Simulation summary

r2SCANh run on FeTe2O5Br in P21/c, No. 14 finished: V/N = 17.0 Å³ per atom [lab value: volume 16.67 Å³/atom (291 K, diffraction)]
optB88-vdW run on B2 InPd finished: V/N = 18.0 Å³ per atom
r2SCAN+D4 run on Heusler Pd2LiGe in Fm-3m, No. 225 finished: V/N = 13.6 Å³ per atom
HSE06+D3 run on Zn3P2S8 in P-4n2 finished: V/N = 20.5 Å³ per atom [lab value: volume 21.31 Å³/atom (diffraction)]